Simulation summary

Task: estimate the r²SCAN result for AgSn (space group I4/m).
Answer: volume 22.5 Å³ per atom

Q: What does PBEsol give for YWAs3 (space group P21/m, No. 11)?
A: The volume is 29.4 Å³ per atom.

Task: estimate the PET-OMat-S (machine-learned potential) result for B20 MnSi.
Answer: volume 11.6 Å³ per atom
When MnSi (P213) is measured, the volume is 11.84 Å³/atom (diffraction).

Task: estimate the HSE12s result for Hf3Ti3CoSb2 (space group P-62m, No. 189).
Answer: volume 18.8 Å³ per atom

Task: estimate the r²SCAN result for Ti2Ru3Sb2 (space group R3m, No. 160).
Answer: volume 16.8 Å³ per atom

Task: estimate the HSE06 result for MgTi3O6 (space group R-3).
Answer: volume 10.7 Å³ per atom

Q: What does HSE06 give for Ta3Mo5 (space group Im-3m)?
A: The volume is 16.2 Å³ per atom.

Task: estimate the PBEsol result for Ag2MnAlS4 (space group C2, No. 5).
Answer: volume 20.6 Å³ per atom